With HSE06, we obtain for Ba4Ru4As3P (I4mm) a calculated band gap of 0.00 eV.
Calculations on a (0001)-oriented surface of Fe₆Co (R-3m) (5.7 Å slab) with HSE06 yield a calculated band gap of 0.00 eV.
With mBJ, we obtain for ordered Hf₀.₅Zr₀.₅Si₀.₅Ge₀.₅O₄ (I-4m2) a calculated band gap of 5.95 eV.
Calculations on Ta₂CrMo₂Fe (C2/m) with r2SCAN yield a calculated band gap of 0.00 eV.
Calculations on the (100) surface of Cd3Zn2S5 (Imm2) (5.9 Å film) with HSE06 yield a calculated band gap of 2.94 eV.
Calculations on a (010)-oriented surface of Ta₂NbW₃ (Cmmm) (13.6 Å slab) with HSE06 yield a calculated band gap of 0.00 eV.
With PBEsol, we obtain for a (110)-oriented surface of Mn₃Fe₄Co₂Ni (Pmmm) (6.0 Å slab) (remark: doubtful) a calculated band gap of 0.00 eV.
Calculations on rock-salt silver monochloride (Fm-3m) with TPSS yield a calculated band gap of 0.98 eV. Experiment gives AgCl (Fm-3m) a band gap of 3.0 eV.
Calculations on TiSn₄S₅Se₅ (Cm) with HSE06+D3(BJ) yield a calculated band gap of 0.93 eV.
With HSE06, we obtain for ordered ZnSiP₀.₅As₁.₅ (C2) a calculated band gap of 1.84 eV.
With PBEsol, we obtain for LaZnSi (P-6m2) a calculated band gap of 0.00 eV.
With HSE06, we obtain for BaHfAs₂ (R-3m) a calculated band gap of 0.00 eV.
With PBEsol, we obtain for a (100)-oriented surface of Ta₃As (I-4) (12.9 Å slab) a calculated band gap of 0.00 eV.
Calculations on a (11-20)-oriented surface of Ir₂Rh₇ (P-31m) (7.0 Å slab) with PBEsol yield a calculated band gap of 0.00 eV.
Calculations on a 2D sheet of ZrP₂O₆F₂ (P-3m1) (1L) with HSE06+D3 yield a calculated band gap of 6.16 eV.
Calculations on a (100) film of NbPd (about 9 Å thick (on the ordered crystal's own axes)) with HSE06 yield a calculated band gap of 0.00 eV.
Calculations on a slab cut parallel to the (100) plane of BaCaZn (≈14-Å-thick layer, indices in the ordered crystal's lattice basis) with vdW-DF3-opt2 yield a calculated band gap of 0.00 eV.
Calculations on a (10-10)-oriented surface of CdGa₂HfO₆ (P-3m1) (5.9 Å slab) with HSE06 yield a calculated band gap of 3.12 eV.
With r2SCAN+rVV10+SOC, we obtain for the (100) surface of CsCuSe (Cmcm) (8.2 Å film) a calculated band gap of 0.60 eV.
Calculations on Ti₃Ru₂Rh (P4/mmm) with SOGGA yield a calculated band gap of 0.00 eV.
With HSE06, we obtain for Ca2SnS3O (Pmc21) a calculated band gap of 1.45 eV.
With r2SCAN, we obtain for KCaBrI₂ (P2₁/m) a calculated band gap of 4.40 eV.
Calculations on a 2D sheet of ordered GaTe₀.₅S₀.₅ (P-3m1) (4 ML) with HSE06+D3 yield a calculated band gap of 1.54 eV.
Calculations on a (100)-oriented surface of ordered InP₀.₈As₀.₂ (I-4) (9.3 Å slab) with HSE06 yield a calculated band gap of 1.54 eV.
Calculations on a (110)-oriented surface of Ta₂Mo (I4/mmm) (6.8 Å slab) with HSE06 yield a calculated band gap of 0.00 eV.
With HSE06, we obtain for Ti3SiC (Pnma) a calculated band gap of 0.00 eV.
With rev-vdW-DF2, we obtain for a sheet of WMoSTe3 (P21/m) (2 layers) a calculated band gap of 0.77 eV.
Calculations on a (001)-oriented surface of ThPt₂ (I4/mmm) (7.2 Å slab) with HSE06 yield a calculated band gap of 0.00 eV. Experimentally, bulk ThPt2 (I4/mmm) has a band gap of 0 eV (metallic, no gap).
Calculations on a slab cut parallel to the (111) plane of CoPt₃ (around 11 Å in thickness) with PBEsol+DMFT yield a calculated band gap of 0.00 eV.
Calculations on LaPd₂Zn₂ (Fmmm) with BEEF-vdW yield a calculated band gap of 0.00 eV.
With HSE06, we obtain for Zr₃TiNb₂Sn₂Pb (Amm2) a calculated band gap of 0.00 eV.
Calculations on a (100)-oriented surface of Mg₂AgAlSe₄ (I-42m) (14.9 Å slab) with HSE06 yield a calculated band gap of 2.00 eV.